DFT results

pyrite-type manganese disulfide by rev-vdW-DF2 → spin magnetic moment μ_S on the manganese atom 1.05 Bohr magnetons [experiment: ordered moment = 5 μB (for Mn, 4.2 K)]
lanthanum orthoferrite (LaFeO3) by GGA-PBEsol → spin magnetic moment μ_S on the iron atom 2.38 Bohr magnetons [experiment: ordered moment = 4.6 μB (for Fe)]
wurtzite CdS (P63mc) by r2SCAN-L → ΔE_f -0.8 eV atom⁻¹ [experiment: formation enthalpy = -144.3 kJ/mol (wurtzite, 298 K)]
Nb2Cs3AsSe11 (Cc) by r2SCAN+rVV10 → cell length a 15.275 Å, unit cell dimension b 13.748 Å, c 10.223 Å, β angle 98.51 °
hcp holmium by BLYP → aggregate shear modulus 25.1 GPa, aggregate Young's modulus 62.4 GPa, ν (polycrystalline) 0.244, elastic modulus C11 71.6 GPa, elastic modulus C12 21.5 GPa, elastic modulus C13 25.1 GPa [experiment: shear modulus = 26.4 GPa (single crystal, Hill average of measured single-crystal constants), Young's modulus = 65.2 GPa (single crystal, Hill average of measured single-crystal constants), Poisson's ratio = 0.255 (hcp), C11 = 76.5 GPa (single crystal), C12 = 25.6 GPa (single crystal), C13 = 20.72 GPa (α, hcp, single crystal, 300 K, adiabatic)]
AgHf (P4/nmm) by vdW-DF2 → volume 21 Å3/atom
NiCeC2 (Amm2) by PBE, Reuss's bound, as under hydrostatic pressure → bulk modulus B_0 135 GPa
potassium ytterbium tungstate (C2/c) by r²SCAN → spin magnetic moment μ_S on the ytterbium atom 0.96 Bohr magnetons
barium manganite (P63mc) by B3LYP → calculated smallest direct gap 4.17 eV
Sr (Fm-3m) by r2SCANh → cell length a 6.132 Å [experiment: a = 6.087 Å (293 K)]
CaFe2O4-type strontium indate by r²SCAN → cell length a 9.850 Å, unit cell dimension b 3.276 Å, c 11.531 Å [experiment: a = 9.809, b = 3.265, c = 11.449 Å (diffraction, on the paper's own axes)]
ZrSeS (P3m1) by r2SCAN+rVV10 → cell length a 3.731 Å, c 6.029 Å
2H-zinc sulfide by GGA-PBE (remark: of the electrons alone, at long wavelengths) → refraction index 2.42, double refraction 0.0234 [experiment: ZnS (phase not stated): refractive index = 2.37 (mean index); ZnS (wurtzite, P63mc): size of the birefringence = 0.02]
rock-salt AgCl (Fm-3m) by PBE0 → volume 22 Å3/atom [experiment: volume = 21.33 Å³/atom (diffraction)]
Na2ZnGe2Se6 (I4/mcm), on the r2SCAN+rVV10 structure by G0W0 and the Bethe-Salpeter equation, for the lowest exciton, which may be dark or indirect (remark: estimated for the indirect exciton, with the direct one at 2.71 eV) → calculated optical energy gap 2.54 eV [experiment: Na2ZnGe2Se6 (tetragonal): band gap = 2.36 eV]
B2 HfRu (Pm-3m) by HSE06 → volume 17 Å3/atom [experiment: volume = 16.77 Å³/atom (diffraction)]
karelianite (vanadium sesquioxide) by r²SCAN → bulk modulus B_0 198 GPa [experiment: bulk modulus = 173.5 GPa]
FeBaF4 (Cmc21) by r2SCAN+U (remark: in its own antiferromagnetic order) → net spin moment 0.0 μ_B/atom
alpha-Sr3(PO4)2 (R-3m) by r2SCANh → aggregate shear modulus 50.5 GPa, aggregate Young's modulus 129 GPa, ν (polycrystalline) 0.280, elastic modulus C11 162 GPa, elastic modulus C12 66.8 GPa, elastic modulus C13 56.0 GPa
chromium(III) chloride (C2/m) by PBE0 → calculated E_g 4.8 eV [experiment: optical gap = 3.1 eV (monoclinic layered, optical transmission)]
Cs2Sb (Pnma) by AM05 (remark: it relaxed far from the starting structure) → ΔE_f -0.4 eV atom⁻¹
zinc blende gallium arsenide (F-43m) by HSE06 → cell length a 5.683 Å [experiment: a = 5.65 Å (300 K)]
α-cadmium arsenide (I41/acd) by r2SCAN+D4 → cell length a 12.668 Å, c 25.518 Å [experiment: a = 12.67, c = 25.48 Å (α, body-centered tetragonal, single crystal, X-ray Weissenberg photographs)]
BaLiB9O15 (R-3c) by B3LYP → ΔE_f -2.8 eV atom⁻¹